{"compound": "LiHS", "space_group": "No. 5", "method": "HSE06", "calculated bandgap energy [eV]": 5.07}
{"compound": "Pd2OCl2", "space_group": "I41/amd", "method": "HSE06", "calculated bandgap energy [eV]": 2.52}
{"compound": "TlNO2", "space_group": "Amm2", "method": "HSE06+D3", "calculated bandgap energy [eV]": 2.57}
{"compound": "FeGa3O6", "space_group": "No. 6", "method": "HSE06", "calculated bandgap energy [eV]": 3.25, "expt.": "Ga1.5Fe0.5O3 (alloy, C2/m): band gap = 2.78 eV (film, doped, optical transmission)"}
{"compound": "CaZnSbF", "space_group": "No. 129", "method": "HSE06", "calculated bandgap energy [eV]": 0.93}
{"compound": "SrCa2BN3", "space_group": "No. 123", "method": "HSE06", "calculated bandgap energy [eV]": 0.91}
{"compound": "Pb2Bi4Sb2Te11", "space_group": "No. 166", "method": "HSE06", "calculated bandgap energy [eV]": 0.86}
{"compound": "K3BeF5", "space_group": "No. 140", "method": "HSE06", "calculated bandgap energy [eV]": 8.78}
{"compound": "BiMoBO6", "space_group": "No. 4", "method": "r2SCAN+rVV10", "calculated bandgap energy [eV]": 3.15}
{"compound": "ZnCoS2", "space_group": "No. 122", "method": "r2SCAN", "calculated bandgap energy [eV]": 1.35}
{"compound": "CsBiTe2", "space_group": "No. 166", "method": "HSE06 with spin-orbit coupling", "calculated bandgap energy [eV]": 0.78}
{"compound": "LuSI", "space_group": "No. 59", "method": "r2SCANh", "calculated bandgap energy [eV]": 3.63}
{"compound": "Cr3V16O20", "space_group": "No. 12", "method": "r2SCAN+U", "calculated bandgap energy [eV]": 0.13}
{"compound": "MgF2·4H2O", "space_group": "No. 12", "method": "GW (G0W0 from r2SCAN)", "calculated bandgap energy [eV]": 10.32}
{"compound": "Li5Lu5Mg2O12", "space_group": "F222", "method": "r2SCANh", "calculated bandgap energy [eV]": 5.86}
{"compound": "Sr2Bi2O2Se3", "space_group": "No. 12", "method": "HSE06", "calculated bandgap energy [eV]": 1.69}